Simulation summary

RbFeO2 (space group P42/mnm); r²SCAN+U; volume per atom 22.0 Å³/atom [lab value: RbFeO2 (Pbca): volume 16.86 Å³/atom (298 K, diffraction)]
AgRuTaO5 (space group #14); r2SCAN meta-GGA; volume per atom 11.7 Å³/atom
Ag5SbPON (space group P21); r²SCAN+rVV10; volume per atom 17.1 Å³/atom
Sn2C (space group #4); r2SCAN meta-GGA; volume per atom 29.2 Å³/atom
Zn10Fe3P11S36 (space group #1); r²SCAN+rVV10; volume per atom 19.8 Å³/atom
ordered Sr0.4Ca0.6O (space group #166); r2SCAN meta-GGA; volume per atom 15.1 Å³/atom
Mg3O2 (space group #164); r2SCAN meta-GGA; volume per atom 11.7 Å³/atom
HfMnSn2 (space group #55); r2SCAN meta-GGA; volume per atom 20.1 Å³/atom
boron (B) (space group #58); r2SCAN meta-GGA; volume per atom 7.0 Å³/atom [lab value: B (R-3m): volume 7.87 Å³/atom (diffraction)]
hexagonal Laves phase TiFe2; r2SCAN meta-GGA; volume per atom 13.3 Å³/atom [lab value: volume 13.00 Å³/atom (diffraction)]
TiVN2 (space group Pmmn); r2SCAN meta-GGA; volume per atom 9.3 Å³/atom
Zn3PtO5 (space group #51); r2SCAN meta-GGA; volume per atom 11.3 Å³/atom